Task: estimate the rVV10 result for a sheet of Bi2Se2Te (space group R3m) (1 layer thick).
Answer: calculated lowest direct band-gap energy E_dir 1.077 eV
Measurements on bulk Bi2Se2Te (alloy, R-3m) find a band gap of 0.25 eV (ARPES at 10-80 K).